Simulation summary

GAM predicts that Ba3SnS4 (No. 25) has a cell volume per atom of 32.8 Å³ per atom.

Stillinger-Weber (force field) predicts that ordered Cd0.5Zn0.5Se0.75Te0.25 (No. 5) (under biaxial strain of +1% in the (001) plane) has a cell volume per atom of 26.9 Å³ per atom.

r2SCAN predicts that Cs3RhO4 (No. 139) has a maximum spin magnetic moment on a single atom of 0.937 μB.

HSE06 predicts that chalcopyrite AgGaSe2 (I-42d) (+2.25% shear strain between [110] and [001]) has a ⟨dNN⟩ of 2.479 Å, a minimum first-shell distance around Ag of 2.656 Å and a d_max from Ag to its first coordination shell of 2.673 Å.

LDA gives ZnNbVO6 (Cm) (+1% uniaxial strain along [100]) (remark: doubtful) an electron band mass of 2.65 m_e.

PBEsol gives RuNi2Cu2Al5 (P4mm) a cell volume per atom of 12.5 Å³ per atom.

r2SCAN predicts that MnCu2Ga (No. 123) (remark: doubtful: it includes the strain energy of another functional's geometry) has a formation enthalpy of -0.12 eV atom⁻¹.

vdW-DF3-opt2 gives Cu9Zn2 (No. 12) (remark: doubtful: it includes the strain energy of another functional's geometry) a formation enthalpy of -0.05 eV atom⁻¹.

SevenNet-0 (machine-learned potential) gives SrZrN2 (No. 166) a cell volume per atom of 14.9 Å³ per atom.

PBEsol gives Ti2CrN3 (No. 139) (under biaxial strain of -1.5% in the (001) plane) a unit-cell parameter a of 2.910 Å, a c-axis lattice parameter of 12.52 Å, a density ρ of 5.946 g/cm³, a ⟨dNN⟩ of 2.024 Å, a minimum first-shell distance around Ti of 1.989 Å and a d_max from Ti to its first coordination shell of 2.191 Å.

HSE06 predicts that Sc3GaAl4N8 (Cm) (+2% biaxial strain in the (010) plane) has a unit-cell parameter a of 21.46 Å, a lattice constant b of 3.218 Å, a c-axis lattice parameter of 5.869 Å, a density ρ of 3.615 g/cm³, a ⟨dNN⟩ of 1.948 Å and a minimum first-shell distance around Ga of 1.935 Å.

r²SCAN+rVV10 gives PbGeBr4 (C2/m) a density ρ of 5.158 g/cm³, a ⟨dNN⟩ of 2.859 Å, a unit-cell parameter a of 14.57 Å, a lattice constant b of 4.164 Å, a c-axis lattice parameter of 7.318 Å and a cell angle beta (conventional cell) of 119.6 degrees.

PBEsol predicts that Sc2AlN3 (Cmc21) has a cell volume per atom of 12.1 Å³ per atom.

PBEsol gives CaRhPdGe2 (No. 119) an elastic modulus C33 of 167.4 GPa, an elastic modulus C44 of 50.85 GPa, a VRH Poisson's ratio of 0.326, a polycrystalline longitudinal elastic wave velocity vl of 4.720 km s⁻¹, an isotropic aggregate VS of 2.396 km s⁻¹ and a Debye temperature (elastic) of 306.1 K.

PBEsol gives Ru2CuAl (No. 10) (remark: doubtful) an average vF of 2.889 10⁵ m/s.

PET-OMat-S (machine-learned potential) gives HfTi3CrC5 (No. 160) (under biaxial strain of -1.5% in the (0001) plane) a total energy per atom referenced to zero strain of 7.488 meV per atom and a ⟨σ∥⟩ (tension positive) of -7.850 GPa.

PBEsol gives ZrCr2AlC2 (No. 194) a cell volume per atom of 11.8 Å³ per atom.

LDA gives C16H8F6O6S2 (No. 2) (at p = 0.5 GPa) (remark: doubtful) an electron band mass of 3.03 m_e.

PBEsol predicts that ordered MgS0.5Se0.25Te0.25 (No. 123) has a median optical transition energy of 5.432 eV.

PBEsol predicts that cubic double perovskite Sr2ZnWO6 has a formation enthalpy of -2.51 eV atom⁻¹.

LDA gives D019 Fe3Ge a density of states within about 0.2 eV of the Fermi energy of 1.023 states/eV per atom, an electron spin polarization in an energy window around EF of -20.12 % and a maximum spin magnetic moment on a single atom of 1.951 μB. In experiments on Fe3Ge (P63/mmc), the ordered moment is 2 μB (hexagonal kagome, Mn3Sn type, for Fe).

r2SCAN gives BaSr4O5 (C2/m) a formation enthalpy of -2.96 eV atom⁻¹.

PBEsol predicts that NbMnGa (No. 194) (remark: doubtful) has an electron spin polarization in an energy window around EF of -16.94 %.

r2SCAN gives Sr2PdAg (No. 123) a density of states within about 0.2 eV of the Fermi energy of 0.484 states/eV per atom and an average vF of 5.870 10⁵ m/s.